Simulation summary

crystal & space group & system & method & remark & calculated band gap [eV] & measured \\
\hline
ε-FeSi & P213 & +2.4% uniaxial strain along [001] & GW (G₀W₀@PBEsol) & doubtful: the step to a band edge, which was taken from another method's bands, may not hold here & 0.15 & unstrained FeSi (P213): band gap = 0.06 eV (electrical transport) \\
ordered Cd$_{0.5}$Hg$_{0.5}$Br$_2$ & - & free-standing 2D crystal & rSCAN & - & 2.83 & - \\
Na$_2$MnCl$_4$ & #55 & spin-restricted & RPBE & - & 0.00 & - \\
CoTiF6 & Fm-3m & on the lattice of CoZrF6 & r2SCAN+rVV10 & doubtful: the run may have ended in a false, metastable or unconverged electronic or spin state & 0.00 & - \\
ordered Ge$_{0.5}$Sn$_{0.5}$O & #99 & pressure: 2 GPa & PBEsol+D3 & - & 0.30 & - \\
NbV & #65 & +2.4% biaxial strain parallel to (010), zero out-of-plane strain & PBEsol & - & 0.00 & - \\
Ga3P2As & Cm & Cm order & HSE06@PBE & - & 2.05 & - \\
MgAl$_2$N$_2$F$_2$ & #216 & - & PBE & - & 0.94 & - \\
Cu$_3$BiS$_3$ & #19 & -1.2% biaxial strain parallel to (100) & HSE06 & - & 1.42 & unstrained Cu3BiS3 (P212121): optical gap = 1.4 eV (direct forbidden Tauc fit, optical absorption) \\
InGaS2 & P63mc & - & HSE06@PBE & - & 1.76 & - \\
ZrMoGeSi$_3$ & #38 & - & LDA & - & 0.00 & - \\
calcite-type SrCO3 & R-3c & +3% uniaxial strain along [1-100] & HSE06@PBE & - & 6.57 & - \\
ZrSiO$_4$ & #65 & - & LDA & - & 1.47 & ZrSiO4 (phase not stated): band gap = 6.5 eV \\
MgZn5O6 & R3 & +2% biaxial strain in the (0001) plane, other dimensions held & vdW-DF-cx & - & 1.15 & - \\
SrAu$_2$O$_4$ & #88 & - & HSE06@PBE & - & 3.39 & - \\
PbSrTi2O6 & Pmm2 & - & PBEsol+U & - & 2.68 & Pb0.5Sr0.5TiO3 (alloy): optical gap = 3.55 eV (film) \\
ScYGaN$_3$ & #15 & cell parameters taken from ScInGaN$_3$ & r²SCAN & - & 0.92 & - \\
ZrNBr & - & free-standing 2D crystal, +1% in-plane biaxial strain & RPBE & - & 1.66 & - \\
HfReS$_2$Se$_2$ & - & free-standing 2D crystal & WC & - & 0.00 & - \\
ordered Ge$_{0.5}$Si$_{0.5}$O$_2$ & #65 & uniaxially strained by +0.5% along [100] & vdW-DF-C09 & - & 2.45 & - \\
Pb3ZrNb2O9 & Cmmm & on the lattice of Pb3ZrTi2O9 & HSE06 & - & 0.00 & - \\
PbNiCo$_2$O$_4$ & #10 & - & PBE & - & 0.00 & - \\
Pb$_6$S$_5$Se & #187 & - & r²SCAN & - & 1.50 & - \\
Ga4SiO8 & C2/m & at 1.5 GPa & HSE06@PBE & - & 4.55 & - \\
Zn$_3$InAlO$_6$ & #160 & - & HSEsol & - & 2.97 & - \\
In$_3$AlNAs$_3$ & #156 & - & PBE+D3 & - & 0.00 & - \\
ScGa3Al2N6 & P3m1 & - & LDA & - & 2.60 & - \\
ordered Ga$_{0.5}$Al$_{0.5}$N & #123 & cell parameters taken from ScAlN$_2$ & PBEsol0 & - & 2.28 & - \\
Al$_2$SbPO$_8$ & #16 & cell parameters taken from Al$_2$BiPO$_8$ & HSE06@PBE & - & 4.30 & - \\
ordered Sr$_{0.5}$Ba$_{0.5}$ZrO$_3$ & #25 & - & HSE06@PBE & - & 5.06 & - \\
Hg$_2$Zn$_5$S$_6$Te & #160 & - & PBEsol+U & - & 0.00 & - \\
willemite-II Si$_3$N$_4$ & #220 & - & r²SCAN & - & 4.70 & Si3N4 (amorphous): band gap = 5.0 eV (stoichiometric) \\